Calculated properties

r2SCAN predicts that Cl₄Na₂Zn (space group Fd-3m) has a theoretical density of 2.57 g/cc, an E_hull (compound itself excluded from the hull) of 22 meV/atom and an atomisation energy per atom of 3.05 eV per atom.
r2SCAN gives F₆HgTl₂ (space group P4mm) a theoretical density of 6.84 g/cc and an atomisation energy per atom of 2.94 eV per atom.
HSE06 gives 2H-MoTe2 (space group P63/mmc) a calculated min. direct gap of 1.44 eV. Experiment gives it a smallest direct gap of 1.03 eV (room-temperature photoluminescence).
PBE gives Nd2MgSiO6 (space group Fm-3m) (no spin) (remark: 4f levels left out) a calculated energy band gap of 2.82 eV.
PBEsol gives FeLiP (space group P4/nmm) a logarithmic average phonon frequency ω_log of 27.3 meV and a λ_ep⟨(ħω)²⟩ of 175 meV².
HSE06 gives CaNa₂Sb₂ (space group P4₂/mnm) a calculated energy band gap of 0.23 eV.
PBE gives Co₄HfMg (space group F-43m) a maximum local magnetic moment of 1.07 μ_B, a net magnetization of 0.54 T, an abs((N_↑ − N_↓)/(N_↑ + N_↓)) at E_F of 51 % and an energy by which FM order is favored over the best competing order of 19 meV per magnetic atom.
PBE predicts that PdSnZr (space group F-43m) has an enthalpy of formation of -0.79 eV per atom.
HSE06 gives ClLiO₄ (space group Pnma) a magnetic moment per atom of 0.00 μB per atom.
HSE06 gives AlCaF₆Li (space group P4₂nm) a cell volume per atom of 12.0 Å³/atom. Experimentally, AlCaF6Li (P-31c) has a volume of 11.63 Å³/atom (diffraction).
HSE06 predicts that AgInTe₂ (space group P-3m1) has a calculated energy band gap of 0.00 eV. When AgInTe2 (I-42d) is measured, the band gap is 1.04 eV.
r2SCAN predicts that As₂O₆Rb₃Sc (space group P-3m1) has a cell volume per atom of 17.6 Å³/atom.
r2SCAN+rVV10 gives CdI₄Mn (space group Cm) (remark: the magnetic order is undecided) a magnetic moment per atom of 0.28 μB per atom.
r2SCAN predicts that Ge₆HfMn₆ (space group Immm) has a cell volume per atom of 14.1 Å³/atom.
r2SCAN+U+rVV10 predicts that KMnO₂ (space group Pmmn) has an enthalpy of formation of -1.96 eV per atom.
PBE gives CrSn₂ (space group C2/c) (spin-unpolarized) a calculated energy band gap of 0.00 eV.